Crystal  Symmetry  Case  measured  Theory  Remark  Volume [Å³/atom]
monoclinic Mg₂AgGaSeO₃  No. 8  -  -  DFT (PBEsol)  -  14.7
SrCo2SiGe  I4mm  -  -  MACE-MPA-0 (machine-learned potential)  -  17.3
tetragonal Ba₂YAgO₄  No. 123  -  -  DFT (r2SCAN)  -  20.1
monoclinic Ba₂GeTe₄  No. 11  -  -  DFT (PBEsol)  -  36.5
NaLiZnO2  P3m1  -3.6% uniaxial strain along [0001]  -  DFT-LDA  -  10.0
BeO  P42/mnm  +1% biaxial strain in the (100) plane  unstrained BeO (P42/mnm): volume 6.97 Å³/atom (diffraction)  Tersoff (force field)  doubtful: the cell isn't fully relaxed  8.0
monoclinic Ga₆NPAs₄  No. 6  -  -  DFT (r2SCAN)  -  20.2
tetragonal Rh₂CuAl₃  No. 123  -  -  optB88-vdW  -  13.7
tetragonal Fe₈Si  No. 139  spin-unpolarized  -  hybrid DFT (HSE06)  -  10.0
monoclinic Au₂InPd₇Sn₂  No. 8  20 GPa  -  PET-MAD-S 1.6 (machine-learned potential)  -  15.0
triclinic C₁₄H₁₄N₄O₆  No. 2  -  volume 9.09 Å³/atom (100 K, diffraction)  PET-OMat-S+D3(BJ) (machine-learned potential)  -  8.8
orthorhombic NbW₃C₄  No. 42  -  -  DFT (r2SCAN)  -  10.7
triclinic C₄H₅N₃O₂  No. 1  6 GPa  C4H5N3O2 (P1) at ambient pressure: volume 9.69 Å³/atom (105 K, diffraction)  r²SCAN+D3(BJ)-ATM  -  7.6
monoclinic ordered In₀.₂₅Ga₀.₇₅Te₀.₅Se₀.₅  No. 8  -1% [010] uniaxial strain  -  PET-OMat-S+D3(BJ) (machine-learned potential)  -  28.3
monoclinic WGaP  No. 5  +1.5% equibiaxial strain in (001)  -  DFT (PBEsol)  doubtful: it relaxed to a cell whose proportions differ from the given one's by over 8%  14.2
tetragonal ordered Sn₀.₁₂₅Ge₀.₁₂₅Si₀.₇₅  No. 82  -1.2% equibiaxial strain in (100)  -  DFT (r2SCAN)  -  21.6
β-aluminum titanate  No. 63  -2.4% equibiaxial strain in (001)  -  DFT (r2SCAN)  -  9.9
monoclinic Mo₃ZrS₇Te  No. 6  -  -  r²SCAN+D3(BJ)  -  19.8
Li3NbS2Se2  Cc  Cc order with 53% unlike pairs  -  hybrid DFT (HSE06)  -  29.4
NiWSe4  P2/c  -1.5% uniaxial strain along [100]  -  SevenNet-l3i5 (machine-learned potential)  -  19.2
monoclinic ZrTi₂SeS₅  No. 8  -  -  r²SCAN+rVV10  -  21.1
rock-salt lanthanum monosulfide  -  -  volume 25.08 Å³/atom (diffraction)  vdW-DF3-opt1  -  24.7
monoclinic ordered In₀.₅Ga₁.₅Al₂NP₃  No. 8  -  -  DFT (PBEsol)  -  18.7
monoclinic MnFe₄Pt₂Ni  No. 10  ordered Pmmm structure  -  MACE-MPA-0 (machine-learned potential)  -  13.0